Calculated properties

1. rhombohedral Li$_{16}$TaNbP$_{8}$O in R3: MACE-MPA-0 (machine-learned potential) ΔE$_{f}$ -0.83 eV/atom
2. ferroelectric LiTaO$_{3}$, neutral missing O atom, 40-atom cell, chemical potentials of the pure elements: DFT-r2SCAN (remark: doubtful: it includes the strain energy of another functional's geometry) ΔE$_{f}$ 6.96 eV
3. orthorhombic GeAsSe in Pnna, two-dimensional crystal, 3-layer-thick film: vdW-DF-cx VBM depth below vacuum 5.62 eV
4. rhombohedral SnGe$_{3}$ (11$\bar{2}$0) surface in R3m, 8.3 Å film with H-terminated surfaces: DFT-PBEsol centre-to-centre vertical distance between the film's highest and lowest atoms other than hydrogen 6.417 Å, d$_{min}$ (non-H atoms only) 2.446 Å
5. tetragonal Bi$_{2}$O$_{2}$Se in I4/mmm: DFT-PBE lattice parameter a 3.927 Å, lattice parameter c 12.41 Å; vs measured: a = 3.886, c = 12.207 Å (high-resolution X-ray diffraction)
6. orthorhombic Ca$_{2}$CuO$_{3}$ (010) surface in Immm, 7.6-Å-thick slab: revPBE VBM depth below vacuum 3.57 eV
7. hexagonal MgZnSe$_{2}$ (10$\bar{1}$0) surface in P6$_{3}$mc, 10.8-Å-thick slab: DFT-PBE electron affinity χ 4.01 eV
8. trigonal TaNbVN$_{3}$ in P3m1, C incorporated on the N sublattice (next to 3 Ta and 3 V), sublattice concentration 1/12: DFT (LDA) ΔE$_{sub}$ 2.39 eV